Simulation summary

Crystal & Space group & Functional & Result & expt. \\
\hline
orthorhombic HfOF2 & Pca21 & GGA-PBE & density 7.07 g/cm³; cohesive energy 6.56 eV/atom & - \\
monoclinic ordered Cs0.75K0.25O & Pm & r²SCAN & density 4.09 g/cm³; cohesive energy 2.92 eV/atom & - \\
rhombohedral Ti2CO & R-3m & GGA-PBE & bulk modulus 223 GPa & - \\
rhombohedral BaHf(BO3)2 & R-3 & r²SCAN & volume 13.0 Å³/atom & BaHf(BO3)2 (R3c): volume = 13.00 Å³/atom (295 K, diffraction) \\
triclinic LiMnO2 & P-1 & r2SCAN+U+rVV10 & volume 10.3 Å³/atom & LiMnO2 (Pmmn): volume = 9.24 Å³/atom (diffraction) \\
tetragonal Sr2ZrTiO6 & I4/m & GGA-PBE & formation energy -3.20 eV/atom & - \\
orthorhombic Mn2GeO4 & Pbam & PBEsol+DMFT at 600 K & magnetic ions' share of the states at the poorer edge of the gap by DMFT, taken as 0 if there is no gap or a wide band sets it 0.0 %; mean lasting moment of the Mn atoms by DMFT 4.8 μB & - \\
LuPdAs & P-62m & r²SCAN & shear modulus 51.4 GPa; Young's modulus 135 GPa & - \\